When a neutral Li interstitial in Sc3InO6 (space group R3) (40-atom cell) is calculated with WC, the computed max. energy gap near E$_{F}$ is 3.010 eV and the computed occupied-unoccupied gap is 0.000 eV.
When the point defect S$_\text{Se}$ (site 1 of 7) in Mo$_{3}$WSe$_{7}$Te (space group P1) (1 out of 14) is calculated with HSE06@PBE, the computed max. energy gap near E$_{F}$ is 1.161 eV and the computed occupied-unoccupied gap is 1.161 eV.
Measurements on undoped BeO (wurtzite, P63mc) find a band gap of 10.6 eV. When the neutral point defect V$_\text{O}$ in wurtzite BeO (space group P6$_{3}$mc) (supercell of 36 atoms) is calculated with DFT (PBEsol), the computed max. energy gap near E$_{F}$ is 4.654 eV and the computed occupied-unoccupied gap is 4.654 eV.
When MgZnSi2N4 (space group P21) is calculated with r2SCAN+D4, the computed max. energy gap near E$_{F}$ is 4.258 eV and the computed occupied-unoccupied gap is 4.258 eV.
We ran hybrid DFT (HSE06) on Nb substituting for Ti (site 5 of 6) in Ti3N2O3 (space group Cm) (16.7% Nb) and found that its computed max. energy gap near E$_{F}$ is 2.424 eV and its computed occupied-unoccupied gap is 0.000 eV.
Experimentally, Al0.5In0.5N (alloy, wurtzite, P63mc) has an optical gap of 2.56 eV (film, sputtered on sapphire, degenerate n-type 10^20-10^21 cm-3, Burstein-Moss shifted). We ran HSE06+D3(BJ) on AlInN$_{2}$ (space group R3m) and found that its computed max. energy gap near E$_{F}$ is 1.946 eV and its computed occupied-unoccupied gap is 1.946 eV.
We ran DFT (LDA) on the point defect Hf$_\text{Zr}$ in TiZrSrBaO$_{6}$ (space group P4$_{2}$/m) (1 out of 4) and found that its computed max. energy gap near E$_{F}$ is 2.392 eV and its computed occupied-unoccupied gap is 2.392 eV.
We ran DFT (PBE) on the point defect S$_\text{N}$ (site 8 of 8) in GeSi$_{5}$N$_{8}$ (space group Pm) (1 out of 16) and found that its computed max. energy gap near E$_{F}$ is 2.149 eV and its computed occupied-unoccupied gap is 0.000 eV.
We ran HSEsol on the point defect N$_\text{O}$ (6-fold site) in SnZrSr$_{2}$O$_{6}$ (space group I4/m) (x_N = 16.7%) and found that its computed max. energy gap near E$_{F}$ is 3.421 eV, its net spin magnetization integrated over the cell is 1 μB and its largest on-site spin moment is 0.596 μB.
As measured, undoped Si (cubic, Fd-3m) has a band gap of 1.12 eV (298 K). We ran HSE06@PBE on a neutral O interstitial in diamond cubic Si (space group Fd-3m) (32-atom cell) and found that its computed max. energy gap near E$_{F}$ is 1.095 eV and its computed occupied-unoccupied gap is 1.095 eV.
We ran hybrid DFT (HSE06) on CdZnSiO4 (space group I212121) and found that its computed max. energy gap near E$_{F}$ is 3.938 eV and its computed occupied-unoccupied gap is 3.938 eV.
We ran DFT (r2SCAN) on AuAgO (space group Cmme) and found that its computed max. energy gap near E$_{F}$ is 0.750 eV and its computed occupied-unoccupied gap is 0.750 eV.
We ran TPSS on ScGa3O6 (space group R3) and found that its computed max. energy gap near E$_{F}$ is 3.135 eV and its computed occupied-unoccupied gap is 3.135 eV.
We ran PBE0@PBE on Zr$_{2}$HfSiO$_{8}$ (space group I$\bar{4}$) and found that its computed max. energy gap near E$_{F}$ is 6.881 eV and its computed occupied-unoccupied gap is 6.881 eV.
When NaRbH$_{2}$O$_{2}$ (space group Pm) is calculated with HSE06@PBE, the computed max. energy gap near E$_{F}$ is 4.237 eV and the computed occupied-unoccupied gap is 4.237 eV.
We ran HSE06@PBE on Ge3Si3N8 (space group C2) and found that its computed max. energy gap near E$_{F}$ is 4.525 eV and its computed occupied-unoccupied gap is 4.525 eV.
When a neutral N vacancy (site 3 of 3) in Sc3InN4 (space group Pmmm) (32-atom cell) is calculated with DFT (PBE), the computed max. energy gap near E$_{F}$ is 0.453 eV and the computed occupied-unoccupied gap is 0.000 eV.
We ran B3LYP on Cd3S2Se (space group I-4m2) and found that its computed max. energy gap near E$_{F}$ is 2.061 eV and its computed occupied-unoccupied gap is 2.061 eV.
Experimentally, Si0.5Ge0.5 (alloy, amorphous) has an optical gap of 1.45 eV (film, hydrogenated a-Si,Ge:H, about 50 at.% Ge, glow discharge, Tauc plot). When SiGe (space group Cm) ((11$\bar{2}$0) biaxial strain ε = -2% (a {110} plane of the underlying cubic structure)) is calculated with PBE0, the computed max. energy gap near E$_{F}$ is 1.301 eV and the computed occupied-unoccupied gap is 1.301 eV.
We ran DFT (PBEsol) on Zn substituting for Ga in luzonite-type Ga3InP4 (space group P-43m) (1 in 12) and found that its computed max. energy gap near E$_{F}$ is 1.186 eV and its computed occupied-unoccupied gap is 0.000 eV.
When As substituting for Se in WSeTe (space group P63mc) (1 in 8) is calculated with DFT (LDA), the computed max. energy gap near E$_{F}$ is 0.463 eV and the computed occupied-unoccupied gap is 0.000 eV.
When Sr$_{2}$H$_{3}$I (space group P$\bar{3}$m1) is calculated with DFT (r2SCAN), the computed max. energy gap near E$_{F}$ is 2.635 eV and the computed occupied-unoccupied gap is 2.635 eV.
When I substituting for Se (site 2 of 3) in In3GaSe3S (space group P3m1) (1 in 12) is calculated with rev-vdW-DF2 (remark: doubtful: the moment doesn't fit the electron count, so bands are partly filled on this k-mesh), the computed max. energy gap near E$_{F}$ is 0.241 eV and the computed occupied-unoccupied gap is 0.000 eV.
Experiment gives undoped Cs2TeI6 (Fm-3m) an optical gap of 1.5 eV (powder, 300 K, UV-visible absorption onset). We ran optB88-vdW on Hf substituting for Te in Cs2TeI6 (space group Fm-3m) (1 in 4) and found that its computed max. energy gap near E$_{F}$ is 0.926 eV and its computed occupied-unoccupied gap is 0.926 eV.
In the lab, undoped SiO2 (phase not stated) shows a band gap of 9.0 eV (indirect). When the neutral point defect V$_\text{O}$ (site 2 of 3) in SiO$_{2}$ (space group I$\bar{4}$m2) (supercell of 30 atoms) is calculated with DFT (PBEsol), the computed max. energy gap near E$_{F}$ is 5.370 eV and the computed occupied-unoccupied gap is 5.370 eV.
We ran hybrid DFT (HSE06) on WMo3S3Te5 (space group P1) and found that its computed max. energy gap near E$_{F}$ is 0.936 eV and its computed occupied-unoccupied gap is 0.936 eV.
When NaInO2 (R-3m) is measured, the band gap is 3.9 eV (rhombohedral delafossite, powder, diffuse reflectance spectroscopy). We ran DFT (r2SCAN) on NaInO2 (space group R-3m) and found that its computed max. energy gap near E$_{F}$ is 2.663 eV and its computed occupied-unoccupied gap is 2.663 eV.
We ran HSE06@PBE on the point defect N$_\text{O}$ in AlLiC$_{2}$O$_{6}$ (space group R$\bar{3}$) (1 out of 24) (remark: doubtful) and found that its computed max. energy gap near E$_{F}$ is 3.374 eV.
When substitutional cadmium on the magnesium site in ordered Mg0.5Zn0.5Sn0.5Ge0.5O3 (space group R3) (1 of 4 replaced) is calculated with DFT (PBEsol), the computed max. energy gap near E$_{F}$ is 2.057 eV and the computed occupied-unoccupied gap is 2.057 eV.
Experimentally, undoped SbSI (paraelectric orthorhombic Pnma) has a band gap of 1.89 eV (single crystal, 300 K, optical absorption spectroscopy). We ran rev-vdW-DF2 on the neutral point defect Sb$_\text{S}$ in paraelectric SbSI (supercell of 24 atoms) and found that its computed max. energy gap near E$_{F}$ is 0.741 eV and its computed occupied-unoccupied gap is 0.000 eV.
We ran DFT (PBEsol) on AlSc$_{3}$N$_{4}$ (space group P$\bar{4}$3m) and found that its computed max. energy gap near E$_{F}$ is 2.455 eV and its computed occupied-unoccupied gap is 2.455 eV.
When the point defect Al$_\text{Ga}$ (next to 4 P) in Ga$_{3}$P$_{2}$As (space group P3m1) (1 out of 12) is calculated with HSE06@PBE, the computed max. energy gap near E$_{F}$ is 2.031 eV and the computed occupied-unoccupied gap is 2.031 eV.